Computed values

In3AlP4 (space group Pm) by PBEsol → calculated E_gap 1.1 eV; vs experiment: In3AlP4 (alloy, P63mc): band gap = 2.05 eV (nanostructure, 300 K, cathodoluminescence)
Ga2AlB3N6 (space group R3), pressure: 3 GPa by r²SCANh → calculated E_gap 2.8 eV
ZnTe (space group P63mc) by HSEsol → calculated E_gap 2.2 eV; vs experiment: ZnTe (zincblende, F-43m): band gap = 2.3 eV
BiSbI6, sheet, +1.6% biaxial strain in its plane by HSE06 → calculated E_gap 2.9 eV
Mg3Cd2Zn3O8 (space group P3m1) by HSE06@PBE → calculated E_gap 2.2 eV
MoSTe (space group Cm), under uniaxial strain of +4.5% in the [001] direction by LDA → calculated E_gap 0.4 eV
CaO (space group Fm-3m), on the lattice of SrO by r²SCAN+D3(BJ) → calculated E_gap 3.9 eV; vs experiment: unstrained CaO (rocksalt, Fm-3m): band gap = 6.9 eV
HfMo2TiO8 (space group Pm), at 8 GPa by r2SCAN → calculated E_gap 0.0 eV